Simulation summary

| Compound | Space group | Method | Bulk modulus [GPa] | observed |
|---|---|---|---|---|
| GeSiSn₂ | Fmm2 | DFT (PBEsol) | 50 | - |
| CGa₂Mo₂ | P6₃/mmc | DFT (PBEsol) | 169 | bulk modulus = 139 GPa (synchrotron X-ray diffraction in a diamond anvil cell) |
| AuInN₂Zr₄ | P6̄m2 | DFT (PBEsol) | 158 | - |
| C₄Sc₅Y | C2/m | DFT (PBEsol) | 68 | - |
| CuIn₂Ni | P4/mmm | PET-OMat-S (machine-learned potential) | 95 | - |
| AlHfInTi | P4mm | PET-OMat-S (machine-learned potential) | 99 | - |
| CsLaSeTe | R3m | DFT (PBEsol) | 30 | - |
| Po₃S₂Se₄ | P1 | rVV10 | 33 | - |
| Cl₆LiOs | P1̄ | DFT (r2SCAN) | 18 | - |
| Y2S2Se | Immm | DFT (PBEsol) | 54 | - |
| Ca₄GeTe₅ | I4 | PET-OMAD-S (machine-learned potential) | 37 | - |
| HfLiNO | P6̄m2 | DFT (PBEsol) | 176 | - |
| TaNb3C2N2 | P-6m2 | DFT (PBEsol) | 330 | - |
| Ni6InSb | P-6m2 | DFT (PBEsol) | 187 | - |
| Ti6P | P-31m | DFT (PBEsol) | 111 | - |
| Mo8SiGe3 | P422 | hybrid DFT (HSE06) | 243 | - |